Calculated properties

crystal & symmetry & method & remark & result & measured \\
\hline
Cr$_{3}$RbSe$_{3}$ & P6$_{3}$/m, hexagonal & r²SCAN & - & Cr quadrupolar coupling magnitude 10.1 MHz; highest pure quadrupole resonance frequency of chromium 5.60 MHz; electric field gradient V$_{zz}$ at Se -6.25 ×10²¹ V/m²; η of the EFG at Se 0.38 & - \\
Cu$_{3}$Pt$_{2}$Ba & P6/mmm, hexagonal & r²SCAN & - & plasma energy 4.70 eV; r.m.s. Fermi speed 7.69 ×10⁵ m/s; interconnect figure of merit ρλ 17.7 ×10⁻¹⁶ Ω m²; minimum plasma frequency 4.20 eV; largest principal plasma frequency 5.56 eV; electrical resistivity times electron mean free path (ρ·λ) for transport along the best axis 13.5 ×10⁻¹⁶ Ω m² & - \\
Ga$_{2}$Pd$_{6}$Ca$_{3}$ & Im$\bar{3}$m, cubic & r²SCAN & - & Ca-3d N(E$_{F}$) per eV per Ca atom 0.32; Pd-4d N(E$_{F}$) per eV per Pd atom 0.18; Ga-4s N(E$_{F}$) per eV per Ga atom 0.053; Ga-4p N(E$_{F}$) per eV per Ga atom 0.47 & - \\
MoV$_{2}$Hf & Immm, orthorhombic & r²SCAN & - & total magnetic moment per atom 0.00 μB/atom & - \\
AuPd$_{2}$W & R$\bar{3}$m, rhombohedral & r²SCAN & - & plasma energy 6.51 eV; r.m.s. Fermi speed 5.15 ×10⁵ m/s; interconnect figure of merit ρλ 7.41 ×10⁻¹⁶ Ω m²; minimum plasma frequency 4.56 eV; largest principal plasma frequency 7.29 eV; electrical resistivity times electron mean free path (ρ·λ) for transport along the best axis 6.04 ×10⁻¹⁶ Ω m² & - \\
NdCe$_{2}$Tl$_{3}$S$_{6}$ & C2/m, monoclinic & HSE & 4f levels left out & theoretical electronic band gap 2.41 eV & - \\
GdSO$_{3}$F & P2$_{1}$/m, monoclinic & r²SCAN & - & formation energy relative to the convex hull 86 meV atom⁻¹; energy of cohesion 5.44 eV atom⁻¹; density 4.23 g/cc & - \\
TaTi$_{4}$Ba$_{5}$O$_{15}$ & Cmmm, orthorhombic & r2SCAN+U & - & density of states at the Fermi energy 0.093 per eV per atom & - \\
Bi2NiTeO8 & Cmmm & r2SCAN+U & - & Ni quadrupolar coupling magnitude 39.7 MHz; highest pure quadrupole resonance frequency of nickel 20.1 MHz; electric field gradient V$_{zz}$ at Te -5.44 ×10²¹ V/m²; η of the EFG at Te 0.79 & - \\
Tb2ZrSe5 & Pnma & r²SCAN & - & closest Zr–Se contact distance 2.64 Å; closest Tb–Se contact distance 2.94 Å & - \\
V$_{2}$CrLi$_{3}$Se$_{6}$ & C2/m, monoclinic & r²SCAN & - & mean atomic volume 18.6 Å^3/atom & - \\
Cu$_{5}$LaBa$_{2}$S$_{6}$ & C2/m, monoclinic & GW (G0W0@r2SCAN) & - & renormalisation factor Z at the valence-band maximum 0.71; quasiparticle weight at the conduction band minimum 0.78 & - \\
C$_{2}$H$_{7}$N$_{7}$O & P2$_{1}$/c, monoclinic & r2SCAN+rVV10 & - & effective mass of holes at 4° to the a-axis 19 m0 & - \\
Pa$_{4}$BaO$_{10}$ & I4/mmm, tetragonal & r²SCAN & - & mean atomic volume 14.2 Å^3/atom & - \\
Tl2TiS4 & Pbca & r2SCAN+rVV10 shifted to the HSE06 gap & - & n$_{∞}$ 2.95; electronic dielectric constant 8.68; index of refraction at 589 nm 3.81; birefringence Δn at long wavelengths 0.188; birefringence (λ = 589 nm) 0.995; photon energy at which the direct absorption coefficient reaches 1 μm⁻¹ 2.05 eV & - \\
ScCeTl$_{2}$Te$_{4}$ & P2/m, monoclinic & HSE & - & theoretical electronic band gap 0.76 eV & - \\
ordered Mg$_{0.5}$Zn$_{0.5}$Ga & Cmcm, orthorhombic & r²SCAN & - & average Bader volume of Mg 7.1 Å^3; average Bader volume of Zn 18.3 Å^3; average Bader volume of Ga 22.4 Å^3 & - \\
LaGdNi4In2 & Pmm2 & r²SCAN & - & number of electrons in occupied 4f states per Gd atom 7.1; occupied Gd 4f band center relative to the Fermi level -5.22 eV; number of electrons in occupied 3d states per Ni atom 8.9; occupied Ni 3d band center relative to the Fermi level -1.82 eV; number of electrons in occupied 5s states per In atom 1.2; occupied In 5s band center relative to the Fermi level -5.99 eV & - \\
PdNiLiO$_{4}$ & Imma, orthorhombic & r2SCAN+U & - & on-site magnetic moment m_Ni 1.01 Bohr magnetons & - \\
Rh$_{2}$SiBi & Pmc2$_{1}$, orthorhombic & r²SCAN & - & number of electrons in occupied 4d states per Rh atom 8.4; occupied Rh 4d band center relative to the Fermi level -2.81 eV; number of electrons in occupied 3p states per Si atom 2.5; occupied Si 3p band center relative to the Fermi level -3.85 eV; number of electrons in occupied 6s states per Bi atom 1.7; occupied Bi 6s band center relative to the Fermi level -11.58 eV & - \\
Ac$_{2}$NdK$_{3}$Te$_{6}$ & C2/m, monoclinic & r2SCAN+rVV10 & - & closest Nd–Te contact distance 3.20 Å; closest Ac–Te contact distance 3.31 Å; closest K–Te contact distance 3.50 Å & - \\
Au$_{2}$USi$_{2}$ & I4/mmm, tetragonal & HSE & - & theoretical electronic band gap 0.00 eV & band gap 0 eV (a metal, no gap) \\
Zr2TiNiPd3As4 & Pm & r²SCAN & - & number of electrons in occupied 4d states per Zr atom 3.1; occupied Zr 4d band center relative to the Fermi level -3.00 eV; number of electrons in occupied 3d states per Ti atom 2.9; occupied Ti 3d band center relative to the Fermi level -2.25 eV; number of electrons in occupied 3d states per Ni atom 8.9; occupied Ni 3d band center relative to the Fermi level -2.11 eV & - \\
CeAs$_{2}$P$_{3}$ & P2$_{1}$/m, monoclinic & r²SCAN & - & number of electrons in occupied 5d states per Ce atom 2.0; occupied Ce 5d band center relative to the Fermi level -3.59 eV; number of electrons in occupied 4f states per Ce atom 1.2; occupied Ce 4f band center relative to the Fermi level -0.55 eV; number of electrons in occupied 4s states per As atom 1.6; occupied As 4s band center relative to the Fermi level -11.11 eV & - \\
VNb$_{2}$Ge$_{6}$ & C222, orthorhombic & r²SCAN & metallic, and in good metals electrons carry most of the heat & bulk-to-shear modulus ratio 1.26; longitudinal elastic wave velocity (v$_{l}$) 6.11 km s⁻¹; transverse elastic wave velocity v$_{t}$ 3.79 km s⁻¹; v$_{m}$ 4.18 km s⁻¹; Debye temperature (Θ$_{D}$) 497 K; κ$_{L}$,min 1.2 W/(m K) & - \\
NiPd4Cu4 & I4/mmm & r²SCAN & - & total magnetic moment per atom 0.00 μB/atom & - \\
Mg3IrCu2In3 & P-62m & r²SCAN & metallic, and in good metals electrons carry most of the heat & bulk-to-shear modulus ratio 2.32; longitudinal elastic wave velocity (v$_{l}$) 4.07 km s⁻¹; transverse elastic wave velocity v$_{t}$ 2.13 km s⁻¹; v$_{m}$ 2.38 km s⁻¹; Debye temperature (Θ$_{D}$) 271 K; κ$_{L}$,min 0.68 W/(m K) & - \\
Pt$_{2}$PdY$_{4}$ & R$\bar{3}$m, rhombohedral & r²SCAN & - & mean Bader charge on yttrium atoms 1.64 e; mean Bader charge on palladium atoms -1.48 e; mean Bader charge on platinum atoms -2.53 e & - \\
PuNaRbCl$_{6}$ & P$\bar{3}$1c, trigonal & r2SCAN+rVV10 & - & bulk modulus B 12 GPa & - \\
NbCr4Al & F-43m & r²SCAN & - & reflectance at 450 nm 60 %; reflectance at 550 nm 63 %; reflectance at 633 nm 65 %; reflectance at 650 nm 66 % & - \\
Mn21Ru2C6 & Fm-3m & r²SCAN & - & E$_{form}$ 0.01 eV atom⁻¹ & - \\
La$_{2}$SrTe$_{4}$ & I$\bar{4}$2d, tetragonal & HSE & - & theoretical direct band gap 1.91 eV; theoretical electronic band gap E$_{g}$ with SOC included 1.60 eV; theoretical E$_{g}$^dir (with SOC) 1.60 eV & - \\